Simulation summary

| Compound | Symmetry | System | Theory | Remark | Result | experimental value |
|---|---|---|---|---|---|---|
| CoPt2Cu3 | Pmmm | - | r2SCAN-L | - | magnetic moment per atom 0.4 Bohr magnetons per atom | - |
| ScBiO4 | Cmmm | - | MACE-MPA-0 (machine-learned potential) | - | average volume per atom 13 A^3/atom | - |
| MgLaPtIn3 | Pmma | -1.5% biaxial strain in the (001) plane | rMS-RPBEl | - | theoretical electronic band gap 0.0 eV | - |
| NbNiGe | Pnma | (001) plane strained biaxially by -1% | r²SCAN | - | unit cell dimension a 6.231 Å; lattice parameter b 3.717 Å; c 7.239 Å; theoretical density 8.882 g/cc; average nearest-neighbor distance 2.445 Å; shortest Nb nearest-neighbour distance 2.675 Å | - |
| Ca2LaGaCu2Se6 | Pm | - | SevenNet-l3i5 (machine-learned potential) | - | average volume per atom 25 A^3/atom | - |
| Nb2Ru7Co | P3m1 | - | PET-OMat-S (machine-learned potential) | - | min. optical phonon freq. at Γ (imag. as negative) 33.10 cm⁻¹ | - |
| KNaZnO2 | C2/m | - | MACE-MPA-0 (machine-learned potential) | - | min. optical phonon freq. at Γ (imag. as negative) 79.42 cm⁻¹ | - |
| Lu6TeO12 | R-3 | - | PBEsol | - | c13 99.83 GPa; c33 274.1 GPa; c44 83.92 GPa; Poisson's ratio from the Hill-averaged bulk and shear moduli 0.295; vL (polycrystal) 5.288 km/s; polycrystalline shear wave velocity 2.853 km/s | - |
| L21 ZrCo2Al | - | lattice fixed to that of ZrCo2Ga | PBEsol | - | c12 133.7 GPa; c44 96.70 GPa; largest on-site spin moment 0.551 μ_B; Poisson's ratio from the Hill-averaged bulk and shear moduli 0.295; vL (polycrystal) 6.391 km/s; polycrystalline shear wave velocity 3.447 km/s | - |
| Cd2Pt6Si | C2/m | - | PET-OMat-S (machine-learned potential) | - | average volume per atom 17 A^3/atom | - |
| 3R-InAgO2 | - | sheared by +1.12% between the [1-100] and [11-20] axes | r²SCAN | - | effective mass of electrons 0.32 m0 | - |
| LiCa5Zn5Sn | Imm2 | - | GAM | - | density of electronic states g(E) within roughly 0.4 eV on either side of the Fermi level 0.580 states/eV per atom | - |
| C6H10F6N2Si | P2/c | - | LDA | - | theoretical lowest direct band-gap energy E_dir 4.400 eV | - |
| Y3In5 | Cmmm | - | MACE-MPA-0 (machine-learned potential) | - | average volume per atom 26 A^3/atom | - |
| Ta2Co2AlSb | I-42d | - | PBEsol | - | enthalpy of formation -0.4 eV per atom | - |
| ordered NbMn2Ge0.5Si0.5 | P4/mmm | - | BEEF-vdW | - | enthalpy of formation -0.2 eV per atom | - |
| Pd3Ir | P63/mmc | - | WC | - | density of electronic states g(E) within roughly 0.2 eV on either side of the Fermi level 1.846 states/eV per atom | - |
| Nb5S2 | I4/mmm | - | HSE06+D3(BJ) | - | enthalpy of formation -0.8 eV per atom | - |
| Mo4IrRhCu2 | P4/mmm | (001) plane strained biaxially by -1.5% | PET-MAD-S 1.6 (machine-learned potential) | - | average volume per atom 14 A^3/atom | - |
| Co2AgSn4 | R-3m | - | HSE06 | - | c33 167.8 GPa; c44 44.82 GPa; Poisson's ratio from the Hill-averaged bulk and shear moduli 0.304; vL (polycrystal) 4.219 km/s; polycrystalline shear wave velocity 2.238 km/s; elastic Debye temperature θD 277.2 K | - |
| Ru12Al2In | I4/m | - | r²SCAN | doubtful: the average over energy may be far from the value at the Fermi level itself, and can even change the other way | density of electronic states g(E) within roughly 0.4 eV on either side of the Fermi level 1.116 states/eV per atom | - |
| RbSmO2 | R-3m | +1.5% uniaxial strain parallel to [0001] | PBEsol | - | average volume per atom 18 A^3/atom | unstrained RbSmO2 (R-3m): volume 18.23 Å³/atom (diffraction) |
| Ta2MnIn | P4/mmm | - | RPA@PBEsol | doubtful: it includes the strain energy of another functional's geometry | enthalpy of formation 0.0 eV per atom | - |
| YCrPt6 | P4/mmm | - | PBEsol | without LO-TO splitting | ω_max(Γ) 226 cm⁻¹ | - |
| Ni3P2 | P-4m2 | +3% uniaxial deformation along [100], cell otherwise fixed | LDA | - | density of electronic states g(E) within roughly 0.2 eV on either side of the Fermi level 0.760 states/eV per atom | - |
| fcc Ar | Fm-3m | - | HSEsol | doubtful: the result may owe much to the strain of another method's geometry | hole effective mass mh* harmonically averaged over directions 3.741 m0 | - |
| Y3RuSn3Ge2 | P-62m | +0.75% uniaxial strain parallel to [1-100] | PBEsol | - | density of electronic states g(E) within roughly 0.2 eV on either side of the Fermi level 0.529 states/eV per atom; E_strained − E_unstrained -0.443 meV/atom; uniaxial normal stress (compression negative) -0.547 GPa | - |
| Nb2GaC | R-3m | - | PET-MAD-S 1.6 (machine-learned potential) | - | enthalpy of formation -0.6 eV per atom | - |
| AsCl3 | R-3 | - | LDA | - | average volume per atom 24 A^3/atom | - |
| Li8AgAuBr6 | Immm | - | PET-OMAD-S (machine-learned potential) | - | bulk modulus B0 27 GPa | - |
| UV2 | Fd-3m | - | PBEsol | - | theoretical density 12.11 g/cc; average nearest-neighbor distance 2.691 Å; unit cell dimension a 7.198 Å; mean distance between the V site and its first-shell neighbors 2.733 Å | - |
| Sc6TeSe | Amm2 | +3% biaxial strain in the (001) plane | HISS+SOC | doubtful: the average over energy may be far from the value at the Fermi level itself, and can even change the other way | density of electronic states g(E) within roughly 0.2 eV on either side of the Fermi level 0.852 states/eV per atom | - |